DFT results

rhombohedral Mg3NBr (space group R3m, No. 160) / r2SCAN / atomic volume: 18.1 Å^3/atom
HgCd2BeTe4 (space group P21) / r²SCAN+rVV10 / calculated minimum direct band gap: 1.17 eV
triclinic MoB2O6 (space group P1, No. 1) / HSE06 / calculated minimum direct band gap: 4.54 eV
Li3NiScVMo2O8 (space group C222) / r²SCAN+U / magnetization M: 0.00 μ_B/atom
monoclinic tungsten dioxide / r²SCAN+U / atomic volume: 11.3 Å^3/atom [expt.: volume 11.09 Å³/atom (diffraction)]
monoclinic CaBi2TeSe3 (space group Pm, No. 6) / r2SCAN / formation enthalpy: -0.89 eV atom⁻¹
orthorhombic CdMn3Se4 (space group Pmma, No. 51) / HSE06 / calculated minimum direct band gap: 2.37 eV / volumetric mass density: 5.84 g/cm3 / energy above the lowest-energy combination of other phases: 74 meV atom⁻¹
Ni2TeS2 (space group P-1) / r²SCAN+rVV10 / formation enthalpy: -0.36 eV atom⁻¹
orthorhombic CuZn3O3 (space group P2_12_12, No. 18) / r2SCAN / calculated band-gap energy: 0.00 eV
tetragonal SrNb2O5 (space group P4/mmm, No. 123) / r2SCAN / magnetization M: 0.00 μ_B/atom
trigonal MnScCr2Te6 (space group P-31m, No. 162) / r²SCANh (remark: the magnetic order is undecided) / maximum local magnetic moment: 4.46 μ_B / net magnetization: 0.45 T / energy gain of the FM state over the most stable alternative spin configuration: 34 meV per magnetic atom
Zn2TiMoN4 (space group P63mc) / r2SCAN / volumetric mass density: 6.51 g/cm3
triclinic Ba2TaO5 (space group P1, No. 1) / r2SCAN / volumetric mass density: 6.97 g/cm3 / energy above the lowest-energy combination of other phases: 21 meV atom⁻¹ / atomization energy per atom: 6.32 eV atom⁻¹
orthorhombic (H3O)Fe2O(AsF6)4F (space group Pmc2_1, No. 26), transition: Néel / HSE06 fit to orders / HSE06 Weiss constant from a fit to ordered spin states: -700 K
monoclinic Cu2FeF6 (space group P2_1/c, No. 14) / r²SCAN+U / formation enthalpy: -2.07 eV atom⁻¹
hexagonal Mn3Al (space group P6_3/mmc, No. 194), (10-10) surface plane / r2SCAN / E_vac − EF: 4.29 eV